triclinic bismuth tantalate, substitutional potassium impurity at the bismuth site (site 2 of 2), sublattice concentration 1/4 by RS-DDH+SOC (remark: doubtful) => calculated largest energy gap near the Fermi level 1.873 eV [lab value: undoped BiTaO4 (P-1): band gap = 2.77 eV (powder, UV-visible diffuse reflectance)]